Simulation summary

1. InSc2N3 [Cmc21, #36], using the InGa2N3 cell parameters: GLLB-SC theoretical smallest direct gap 5.613 eV
2. gallium(III) antimonide [R-3m, #166]: DFT-PBEsol electronic density of states near the Fermi level (within about 0.2 eV) 0.047 states/eV per atom
3. ordered Ge0.25Si0.75O2 [P2/m, #10], using the ZrSi3O8 cell parameters: DFT-PBE Voigt–Reuss–Hill shear modulus 134.9 GPa, VRH-averaged elastic modulus E 311.1 GPa, isotropic Poisson ratio (VRH) 0.153, polycrystalline longitudinal sound velocity 8.782 km/s, S-wave velocity of the polycrystalline material 5.621 km/s
4. In3Ga3N4As2 [Cm], +3% biaxial strain in the (001) plane, other dimensions held: DFT-PBEsol (remark: doubtful) elastic strain energy 17.82 meV atom⁻¹
5. CuPt-ordered In0.5Ga0.5Sb, under biaxial strain of +1.5% in the (0001) plane, other dimensions fixed: DFT-r2SCAN (remark: doubtful: so small a gap may close between the k-points) theoretical band gap E_g 0.02 eV; vs observed: unstrained In0.5Ga0.5Sb (alloy, F-43m): band gap = 0.43 eV
6. K2CuFeF6 [P4/mmm, #123]: DFT-PBEsol (remark: doubtful: it includes the strain energy of another functional's geometry) E_form -2.24 eV atom⁻¹
7. RbFe2O6 [Fd-3m, #227]: PET-OMat-S (machine-learned potential) wavenumber of the lowest-lying optical phonon at the Brillouin zone centre (negative if imaginary) 93.91 cm⁻¹
8. KYTi2O6 [P4/mmm, #123]: WC (remark: doubtful: it includes the strain energy of another functional's geometry) E_form -3.19 eV atom⁻¹
9. wurtzite zinc monosulfide, +3% strain applied along the [1-100] axis: HSE06@PBE theoretical smallest direct gap 3.080 eV; vs observed: unstrained ZnS (2H, P63mc): band gap = 3.91 eV (2 K, gap at Gamma)
10. BaB2ZrO6 [R-3, #148], +2% equibiaxial strain in (0001): PET-MAD-S 1.6 (machine-learned potential) atomic volume 13.3 A^3/atom; vs observed: unstrained BaB2ZrO6 (R3c): volume = 13.07 Å³/atom (diffraction)
11. GaAl3PSb3 [Cm]: LAK atomic volume 28.0 A^3/atom
12. ScGe2SbTe5 [P3m1, #156]: HSE03 theoretical band gap E_g 0.56 eV